bismuth chloride (BiCl₃) (R3̄, #148) by HSE06+D3 -> volume per atom 30.3 Å^3/atom; vs measured: BiCl3 (Pna21): volume = 27.58 Å³/atom (diffraction)